Computed values

Q: What does optB88-vdW give for LaPo [Fm-3m]?
A: The volume per atom is 36 Å^3/atom.

When CdCN2 (R-3m) is measured, the volume is 13.10 Å³/atom (diffraction).
Q: What does vdW-DF3-opt1 give for CdCN2 [R-3m, no. 166]?
A: The volume per atom is 13 Å^3/atom.

Experimentally, unstrained BaSi2 (P-3m1) has a volume of 25.20 Å³/atom (diffraction).
Q: What does SevenNet-l3i5 (machine-learned potential) give for trigonal BaSi2 [P-3m1] (+0.8% uniaxial strain along [11-20])?
A: The volume per atom is 26 Å^3/atom.

Task: estimate the r²SCAN result for GaSc2N3 [Cmcm, no. 63] (-1.5% isotropic strain within the (100) plane).
Answer: volume per atom 12 Å^3/atom